Benchmark for Na2Sb(SO4)F3 (Cmce)

Volume
- expt.: 13.58 Å³/atom (diffraction)
- calculated, r²SCAN: 13.5 Å³/atom